Simulation summary

At the HSE06@PBE level, a freestanding sheet of bismuth gallium sulfide BiGaS3 shows an ionization potential of 6.45 eV. At the CHGNet 0.3.0 (machine-learned potential) level, ZrSi3O8 (No. 42) shows a volume of 20.9 Å³/atom. According to PET-OMat-S (machine-learned potential), the scandium telluride Sc4Te3 (No. 166) has a volume of 26.1 Å³/atom. According to PBE+D3(BJ), W4S5Se3 (No. 1) has a formation energy of -0.80 eV/atom. At the PBE+D3 level, Sb2SSeTe (No. 160) ((0001) in-plane biaxial strain of +1.5%) shows an electron effective mass of 0.19 m_e. At the HSE06@PBE level, HfGeSiS6 (No. 3) shows a calculated band gap of 2.44 eV. At the vdW-DF-cx level, the zinc tin oxide ZnSnO2 (No. 99) shows a formation energy of -1.25 eV/atom. At the LAK level, the hafnium zirconium nitride HfZr3N4 (No. 12) (+2.4% axial strain along [010] at fixed cross-section) shows a density of states within about 0.2 eV of the Fermi level of 0.314 states/eV per atom. According to HSE03, Mg2CrSO8 (No. 38) has a calculated band gap of 3.51 eV. At the PET-OMat-S (machine-learned potential) level, WTiO4 (Cmmm) (remark: doubtful: it relaxed to a cell whose proportions differ from the given one's by over 8%) shows a volume of 11.5 Å³/atom. At the rSCAN level, intermetallic PdHgPb4 (No. 97) shows a calculated band gap of 0.00 eV. According to DFT (LDA), KHF2 (No. 140) ((110) in-plane biaxial strain of +2.4%) (remark: without LO-TO splitting) has a highest zone-center phonon of 1757 cm-1. In the lab, unstrained KHF2 (I4/mcm) shows a highest zone-centre phonon of 1450 cm⁻¹ (infrared absorption between 90 and 293 K). At the Stillinger-Weber (force field) level, the mercury cadmium selenide HgCdSe2 (No. 156) (remark: without LO-TO splitting) shows a highest zone-center phonon of 249 cm-1. According to RPBE, zinc-blende InP (F-43m) (+3% biaxial strain in the (001) plane, other dimensions held) has a calculated band gap of 0.00 eV. In experiments on unstrained InP (zinc blende, F-43m), the band gap is 1.34 eV (300 K). According to DFT-PBEsol, Ge3C (No. 115) ((110) in-plane biaxial strain of -1.2%) has a density of states within about 0.2 eV of the Fermi level of 0.065 states/eV per atom, an energy relative to the unstrained cell of 3.210 meV/atom and a mean in-plane stress, positive in tension of -2.413 GPa. According to DFT-PBEsol, intermetallic CoAl (No. 12) (FM) has a density of states within about 0.2 eV of the Fermi level of 0.731 states/eV per atom, a spin polarisation near the Fermi level of -22.28 % and a largest spin moment on one atom of 0.497 μB. At the DFT (LDA) level, the gallium aluminum nitride GaAl3N4 (No. 215) shows a calculated smallest direct gap of 3.360 eV. In the lab, GaAl3N4 (alloy, P63mc) shows a band gap of 5.2 eV (film, doped, 295 K, photoluminescence). At the DFT (LDA) level, Ni2Pd2GeSi3 (Pm) shows a density of states within about 0.2 eV of the Fermi level of 0.298 states/eV per atom. According to SevenNet-l3i5 (machine-learned potential), the thallium tantalum oxide TlTaO3 (No. 57) has a volume of 19.5 Å³/atom. At the PBE+U level, Be2V2GeO7 (No. 113) shows a formation energy of -2.49 eV/atom. According to DFT (LDA), Ge2Sc2Te5 (No. 164) (P-3m1-ordered, unlike-pair fraction 0%) has a density of states within about 0.4 eV of the Fermi level of 0.527 states/eV per atom. According to DFT-PBEsol, the titanium arsenide TiAs (No. 225) has a density of 6.054 g/cm³, a mean distance to the nearest neighbour of 2.563 Å, a lattice constant a of 5.126 Å and a mean distance from the As site to its 6 nearest neighbours of 2.563 Å. At the PBE+U level, the silver vanadium chromium oxide Ag3V2CrO6 (No. 12) shows a lattice constant a of 12.68 Å, a lattice constant b of 3.064 Å, a lattice constant c of 9.440 Å and a β of the conventional cell of 122.9 °. At the SevenNet-0 (machine-learned potential) level, Tl3SbS3 (R3m) (+2.25% uniaxial strain along [11-20], other dimensions held) shows an energy relative to the unstrained cell of 0.392 meV/atom and a uniaxial stress, positive in tension of 0.202 GPa. According to DFT-PBEsol, the calcium titanium cadmium antimonide CaTiCd4Sb4 (No. 10) (uniaxially strained by -2.4% along [010]) has a magnetic moment of 0.18 μB/atom. At the PBE0 level, TiSiC2 (No. 156) shows a calculated smallest direct gap of 2.206 eV. At the PW91 level, intermetallic ZrAlFe4 (No. 51) (FM) shows a density of states within about 0.4 eV of the Fermi level of 0.844 states/eV per atom, a spin polarisation near the Fermi level of -3.36 % and a largest spin moment on one atom of 1.739 μB. According to PET-OMat-S (machine-learned potential), Ti2Si3C3Sn2 (No. 160) (remark: doubtful: it includes the strain energy of another functional's geometry) has a formation energy of 0.32 eV/atom. According to AM05, AgAlS2 (P3m1) (+1% uniaxial strain along [1-100]) has a volume of 18.0 Å³/atom. In the lab, unstrained AgAlS2 (P3m1) shows a volume of 18.14 Å³/atom (diffraction). At the DFT-PBE level, LaAsTe3 (No. 11) (uniaxially strained by +3% along [100]) shows a longest distance from As to its first shell of neighbours of 2.674 Å and a mean transverse strain of -0.546 %. According to DFT-PBE, fcc W has a lattice constant a of 4.040 Å, a density of 18.52 g/cm³ and a mean distance to the nearest neighbour of 2.857 Å. Experiment gives W (bcc, Im-3m) a density of 19.1 g/cm³. Experiment gives W (γ (fcc, A1), Fm-3m) a = 4.13 Å (film, 298 K). According to DFT-PBEsol, intermetallic FePtNi6 (No. 25) has a longest distance from Fe to its first shell of neighbours of 2.517 Å.